DFT results

compound	space group	system	lab value	theory	remark	result
cubic calcium disilicide	Fm-3m, #225	-	CaSi2 (6-layer polytype, R-3m): band gap 0 eV (metallic, no gap)	rVV10	-	calculated band-gap energy 0.0 eV
tetragonal IrRhAl2	P4/mmm, #123	+1% biaxial strain in the (001) plane	-	LDA	-	DOS near EF (about ±0.2 eV) 0.278 states/eV per atom; average electron speed at the Fermi level 4.486 10⁵ m/s; strain energy Es 3.035 meV/atom; mean biaxial stress (tension positive) 3.750 GPa
hexagonal ordered Na0.5Li0.5S	P6_3/mmc, #194	-	-	PET-OMat-S (machine-learned potential)	-	formation energy per atom -0.8 eV per atom
Ga5PAs2Sb2	R3m	at 6 GPa	-	PBE	-	volume 23 Å³ per atom
monoclinic ordered In0.5Ga0.5N	Cm, #8	-1.5% uniaxial strain along [010], other dimensions held	-	SevenNet-l3i5 (machine-learned potential)	-	strain energy Es 2.327 meV/atom; uniaxial stress σ (positive in tension) -3.632 GPa
monoclinic AgPdNi2Si4	Pm, #6	-	-	PBEsol	-	volume 14 Å³ per atom
rhombohedral Pt2Ru2GeSi	R3m, #160	-	-	PBEsol	-	DOS near EF (about ±0.4 eV) 0.746 states/eV per atom
monoclinic SnPtS4	C2/m, #12	+2% biaxial strain in the (100) plane	-	LDA	-	calculated lowest direct band-gap energy E_dir 0.998 eV
rhombohedral strontium nitride chloride	R-3m, #166	-2% biaxial strain in the (0001) plane	-	PBE	-	calculated lowest direct band-gap energy E_dir 1.812 eV
trigonal ordered Zr0.5Ti0.5S2	P-3m1, #164	+2.4% biaxial strain in the (0001) plane	-	HSE06	doubtful: the step to a band edge, which was taken from another method's bands, may not hold here	calculated lowest direct band-gap energy E_dir 0.931 eV
tetragonal MgAl2	I4/mmm, #139	at 4 GPa	-	PET-OMat-S (machine-learned potential)	-	volume 17 Å³ per atom
tetragonal HfTiCN	P4/mmm, #123	-	-	PW91	-	volume 11 Å³ per atom
orthorhombic CaFeGa4	Pmma, #51	-	-	PBE	-	calculated gap between occupied and unoccupied bands at the sampled k-points (may overestimate the band gap, reported as 0 below 0.1 eV) 0.00 eV
rhombohedral Al5NP2As2	R3m, #160	-	-	PBE	-	density ρ 3.038 g/cc; mean nearest-neighbor separation 2.269 Å; unit-cell parameter a 3.816 Å; cell length c 46.89 Å; average distance from the Al site to its first coordination shell 2.340 Å
NbSSe	-	free-standing 2D crystal	-	r2SCAN	-	DOS near EF (about ±0.2 eV) 0.920 states/eV per atom; in-plane ⟨Y2D⟩ 90.41 N/m
TaSbO5	I4mm	at 5 GPa	-	PBE	doubtful	directional harmonic mean hole mass ⟨1/mh*⟩⁻¹ 1.472 m_e